Computed values

Compound; Symmetry; Case; experiment; Theory; Result
NbRuW17S35; P3m1, #156; -; -; r2SCAN+rVV10; "G-modulus 42 GPa; E 103 GPa"
Mg3VO4; Pm-3m; neutral V vacancy, V-rich; -; r2SCAN+U; E_f 0.87 eV
LiSi2N3; Cmc21, #36; -; -; DD-r2SCANH; minimum direct energy gap less the fundamental gap with the dielectric-dependent hybrid DD-r²SCANH 0.50 eV
BaNdCdPSe2; Cmcm, #63; elements: metals; -; DFT-r2SCAN; formation energy of the most stable exchange antisite pair 1.58 eV
CuPSe2; P21/c; -; -; r2SCAN+rVV10; theoretical energy band gap 0.46 eV
Cs2BeSiH6; P3m1, #156; neutral Va(Si) defect; -; DFT-r2SCAN; M_tot(with vacancy) − M_tot(pristine) 0.00 μ_B
Sc2C3(110) slab; I4/mmm, #139; -; -; DFT-r2SCAN; WF 2.64 eV
Y11W12SbO48; Cm, #8; -; -; DFT-HSE06; heat of formation -2.60 eV/atom
Sr23CuW7ReO48; P1; -; -; r2SCANh; mean atomic volume 14.7 Å3/atom
X1-Ho2SiO5; -; -; -; DFT-r2SCAN; bulk modulus B 154 GPa
Tm15Co16Ni17; F-43m; -; -; DFT-r2SCAN; heat of formation -0.32 eV/atom
YCuS2; Pnma, #62; -; volume 21.06 Å³/atom (diffraction); DFT-r2SCAN; mean atomic volume 20.7 Å3/atom
Mg2Al2S5(0001) slab; P-3m1, #164; -; -; DFT-r2SCAN; ionization potential (IP) 5.55 eV
Mg2In2N3; P-3m1, #164; -; -; DFT-r2SCAN; heat of formation -0.42 eV/atom
RaSc2Os; P4/nmm, #129; -; -; DFT-r2SCAN; surface energy for the energetically favored orientation and termination 0.28 J/m2
HgIn14Ge6S28; P-1, #2; -; -; r2SCAN, harmonic; "r2SCAN frequency of the lowest optical mode at Γ (negative values denote imaginary frequencies) 24 cm^-1; max. phonon frequency at q = 0 (r2SCAN, without NAC) 332 cm^-1; softest cell-doubling zone-boundary phonon in r2SCAN (imaginary frequencies given as negative) 25 cm^-1; r²SCAN minimum phonon frequency (negative if imaginary, otherwise set to 0) 0 cm^-1; maximum phonon wavenumber at the r2SCAN level 338 cm^-1; ⟨ωph⟩ (r2SCAN) 174 cm^-1"
cubic perovskite SrCoO3; Pm-3m; -; saturation moment per atom 0.5 μB (cubic perovskite); DFT-r2SCAN; magnetization M 0.57 Bohr magnetons per atom
Sr2Cd2As2S; R-3m, #166; -; -; r2SCAN+rVV10; magnetization M 0.00 Bohr magnetons per atom
Zr3W2Si3C(21-30) slab; P63/mcm, #193; -; -; DFT-r2SCAN; surface energy σ 2.16 J/m2
MnGa3O6; P-1, #2; -; -; DFT-HSE06; "largest local moment 3.32 μ_B; net magnetization 0.00 T; energy gain of the FM state over the most stable alternative spin configuration -17 meV per magnetic atom"
LuHf2Pt3Sn2Bi(110) slab; C2221, #20; -; -; DFT-r2SCAN; surface energy σ 1.61 J/m2
Ti2CoAl3(110) slab; P4/mmm, #123; -; -; DFT-r2SCAN; surface energy σ 1.87 J/m2
Sr16AgZr7O32; P-1, #2; -; -; r2SCAN0; heat of formation -3.19 eV/atom
wolframite-type NiMoO4; P2/c, #13; -; -; DFT-r2SCAN; magnetization M 0.00 Bohr magnetons per atom
LiCaLuMg3N4; P21/m, #11; -; -; DFT-r2SCAN; "mass density 4.73 g/cc; crystal binding energy relative to isolated atoms 4.32 eV/atom"
Cs2Hg2I4Br2·H2O(10-2) slab; Pc, #7; -; -; r2SCAN+rVV10; surface energy σ 0.23 J/m2
Ir2VAl; Fm-3m, #225; -; -; DFT-r2SCAN; mean atomic volume 13.9 Å3/atom
KPt4Zn2; P4/mmm, #123; -; -; DFT-r2SCAN; bulk modulus B 75 GPa
Sr7CuSn8O24; P4mm, #99; -; -; r2SCANh; theoretical energy band gap 2.82 eV
Na3La(O2)3; P1, #1; -; -; G0W0 with spin-orbit coupling; theoretical energy band gap 6.44 eV
CaLa2Gd2MgSi2O12; I41/acd; -; -; DFT-HSE06; theoretical minimum direct band gap 4.45 eV
CdV2O4(OH)2; Pnma, #62; -; -; DFT-r2SCAN; "G-modulus 42 GPa; E 108 GPa"